Simulation summary

## BaSrPt (R3m, #160)
r2SCAN+rVV10 results
mean atomic volume: 41.1 Å³ per atom

## MgGa2Te2Se2 (C2, #5)
r2SCAN+rVV10 results
mean atomic volume: 28.5 Å³ per atom

## Cs2K2Ge4Ta2O15 (C2)
r²SCAN results
mean atomic volume: 16.9 Å³ per atom

## Rb3Nb8O12 (I4/mmm, #139)
r²SCAN results
mean atomic volume: 14.9 Å³ per atom

## orthorhombic lutetium molybdate
r²SCAN results
mean atomic volume: 19.9 Å³ per atom

## Sc5AsSe4 (Immm)
r²SCAN results
mean atomic volume: 20.4 Å³ per atom

## scandium niobate (C2/m, #12)
GGA-PBEsol results
mean atomic volume: 13.6 Å³ per atom

## Mn11Ta4O21 (P-3c1, #165)
r2SCAN+U results
mean atomic volume: 11.8 Å³ per atom

## Ba3Sr4Ge13 (P21/m)
r²SCAN results
mean atomic volume: 27.0 Å³ per atom

## Rb2MgSiS4 (Fddd)
HSE results
mean atomic volume: 29.8 Å³ per atom

## Ni3Ge2Si (P2_1/c, #14)
GGA-PBEsol results
mean atomic volume: 12.7 Å³ per atom

## Ti25WO53 (C2, #5)
r2SCAN+U results
mean atomic volume: 11.3 Å³ per atom

## U6Co (I4/mcm)
r²SCAN results
mean atomic volume: 19.2 Å³ per atom

## KCuHgHfO4 (P2/m, #10)
HSE results
mean atomic volume: 16.8 Å³ per atom

## MgMo6Se8 (P-1, #2)
r²SCAN results
mean atomic volume: 21.1 Å³ per atom

## silver sulfide (P2_12_12_1, #19)
r2SCANh results
mean atomic volume: 20.0 Å³ per atom
measured: Ag2S (P21/c): volume 18.93 Å³/atom (diffraction)

## Se2S (C2, #5)
r2SCAN+rVV10 results
mean atomic volume: 26.1 Å³ per atom

## CaIn2S4 (I-4)
r2SCAN+rVV10 results
mean atomic volume: 25.2 Å³ per atom
measured: CaIn2S4 (Fd-3m): volume 22.33 Å³/atom (diffraction)

## MnGe2 (I4/mcm, #140)
r²SCAN results
mean atomic volume: 15.2 Å³ per atom

## MnFe3N4 (R3m)
r²SCAN results
mean atomic volume: 10.9 Å³ per atom

## Li10Mg3Zn7N10 (Pmn2_1, #31)
r²SCAN results
mean atomic volume: 9.8 Å³ per atom

## Ca2YN2 (R-3m, #166)
r2SCAN+rVV10 results
mean atomic volume: 19.8 Å³ per atom

## NaTa7Sn2C6 (R3m, #160)
DFT-LDA results
mean atomic volume: 13.3 Å³ per atom

## Na3Cu26 (Cmcm, #63)
r2SCAN+rVV10 results
mean atomic volume: 13.9 Å³ per atom

## AlB3C3 (P6322)
r²SCAN results
mean atomic volume: 8.8 Å³ per atom

## Na2TaNbTe4 (P-6m2, #187)
r2SCAN+rVV10 results
mean atomic volume: 24.9 Å³ per atom

## AuZn16Sn8Si8P31 (P1, #1)
r²SCAN results
mean atomic volume: 20.8 Å³ per atom

## Ga2SeO6 (P4_2/mnm, #136)
r²SCAN results
mean atomic volume: 9.6 Å³ per atom

## Li2CdSnSe4 (I-42m, #121)
r2SCAN+rVV10 results
mean atomic volume: 25.6 Å³ per atom
measured: Li2CdSnSe4 (Pna21): volume 25.80 Å³/atom (293 K, diffraction)

## AsTe5 (Cmmm, #65)
r2SCAN+rVV10 results
mean atomic volume: 30.1 Å³ per atom

## Li2CdSnTe4 (Pmn2_1, #31)
r2SCAN+rVV10 results
mean atomic volume: 32.5 Å³ per atom

## Pt5SiSb (P4/mmm, #123)
r²SCAN results
mean atomic volume: 16.1 Å³ per atom